DFT results

formula & space group & system & theory & remark & result & expt. \\
\hline
BaPdGe & P213 & - & DFT (r2SCAN) & - & lattice parameter a 6.807 Å; density 6.663 g/cm^3; mean NN distance 2.696 Å; minimum interatomic distance 2.449 Å & a = 6.771 Å (single crystal, single-crystal X-ray diffraction) \\
SrAu$_6$Si & R$\bar{3}$m & (10$\bar{1}$0) surface plane, d$_{slab}$ = 3.9 Å & vdW-DF2 & - & mean density of states in a window of roughly ±0.2 eV centred on E$_F$ 0.258 states/eV per atom & - \\
Ca$_2$Pb & Pnma & - & vdW-DF2 & doubtful: it includes the strain energy of another functional's geometry & E$_f$ -0.54 eV/atom & formation enthalpy -215.48 kJ/mol, or -0.74442 eV/atom (298 K) \\
KTaO$_3$ & R$\bar{3}$ & (11$\bar{2}$0) surface plane, d$_{slab}$ = 8.1 Å & DFT (PBEsol) & - & ionization potential (IP) 6.56 eV & - \\
SrScP & P4/nmm & (1 0 0) surface plane, d$_{slab}$ = 10.4 Å & HSE03 & - & theoretical bandgap 0.00 eV & - \\
Mg$_5$MnPt$_6$ & Immm & (0 0 1) surface plane, d$_{slab}$ = 6.2 Å & DFT (r2SCAN) & - & spin polarisation of the electronic states near the Fermi level 7.07 %; largest atomic spin magnetic moment 4.072 μ_B & - \\
Cs2SnHg2Te4 & C2/m & (100) surface, 8.1 Å film & HISS+SOC & - & theoretical bandgap 1.93 eV & - \\
MgGa$_2$SnN$_4$ & I$\bar{4}$2m & vanadium replacing Sn, substituted fraction x = 1/4 & DFT (r2SCAN) & - & substitution energy -2.05 eV & - \\